Simulation summary

GGA-PBE run on La5YO9 in P3m1, +1.5% biaxial strain in the (11-20) plane, other dimensions held finished: mean distance to the nearest neighbour = 2.419 Å, shortest distance from Y to its first shell of neighbours = 2.246 Å, longest distance from Y to its first shell of neighbours = 2.325 Å
r²SCAN+D3(BJ) run on trigonal indium gallium selenide In3GaSe4 in P3m1, +1% uniaxial strain along [0001], other dimensions held finished: hole mass (harmonic mean over directions) = 0.229 m_e
GGA-PBEsol run on orthorhombic tantalum(V) oxide in Pmm2, +0.8% uniaxial strain along [010] finished: calculated smallest direct gap = 2.613 eV [expt.: unstrained Ta2O5 (Amm2): band gap 4.0 eV (powder, diffuse reflectance)]
GGA-PBE run on cubic iron lead tantalum oxide FePb2TaO6 in Fm-3m, on the lattice of ScPb2TaO6 finished: mean distance to the nearest neighbour = 2.203 Å, mean distance from the Fe site to its 6 nearest neighbours = 2.081 Å
GGA-PBE run on monoclinic SnSi4Ge5 in Cm, +3.6% biaxial strain in the (010) plane finished: volume = 24.8 Å³ per atom
GGA-PBEsol run on monoclinic In3P2As in Cc, +0.5% uniaxial strain along [001] finished: energy relative to the unstrained cell = 0.143 meV/atom, uniaxial stress, positive in tension = 0.410 GPa
SevenNet-0 (machine-learned potential) run on tetragonal TiNbCu2 intermetallic in P4mm finished: elastic constant C44 = 49.45 GPa, Poisson's ratio (Hill average) = 0.421
r²SCAN run on rhombohedral tin silicide Sn3Si5 in R3m (remark: doubtful: it includes the strain energy of another functional's geometry) finished: energy of formation = 0.15 eV per atom